According to SevenNet-l3i5 (machine-learned potential), ordered Ta0.5Nb1.5Ni (Fmm2) (lattice parameters set to TaW3Ni2 values) has a lowest ω_opt(Γ) (< 0 if imaginary) of 109.2 cm-1. At the GGA-PBEsol level, brannerite-type MnV2O6 (C2/m) shows an average volume per atom of 11 Å^3/atom. Experiment gives it a volume of 11.39 Å³/atom (diffraction). At the GLLB-SC level, CoIr3Sb4Te4 (R3) (biaxial ε∥ = +2.4%, (0001) plane) shows a calculated lowest direct bandgap of 1.009 eV. According to DD-PBE0+SOC, thallium fluoride (TlF) (P4/nmm) (pressure: 1.5 GPa) has a calculated lowest direct bandgap of 3.974 eV. At the rev-vdW-DF2 level, W2NbCN2 (Imm2) shows a density of states N(E) averaged over approximately EF ± 0.4 eV of 0.350 states/eV per atom. According to GGA-PBEsol, Ca6ZrSe8 (Fm-3m) has a lowest ω_opt(Γ) (< 0 if imaginary) of 73.21 cm-1, an orientationally averaged electronic relative permittivity εr,∞ of 6.223, a mean κ_lat (T = 300 K) of 4.154 W m⁻¹ K⁻¹, an isotopically pure lattice thermal conductivity κ_pure at room temperature, averaged over x, y and z of 4.276 W m⁻¹ K⁻¹, a directionally averaged long-wavelength refractive index of 2.495 and a Δn (ne − no) of 0.000. According to r2SCAN+D3(BJ), ordered KRbSe0.5Te0.5 (R3m) has an average volume per atom of 44 Å^3/atom. At the HISS level, molybdenum mononitride (MoN) (P63/mmc) (biaxial ε∥ = +2.4%, (11-20) plane) shows a lowest ω_opt(Γ) (< 0 if imaginary) of 113.7 cm-1.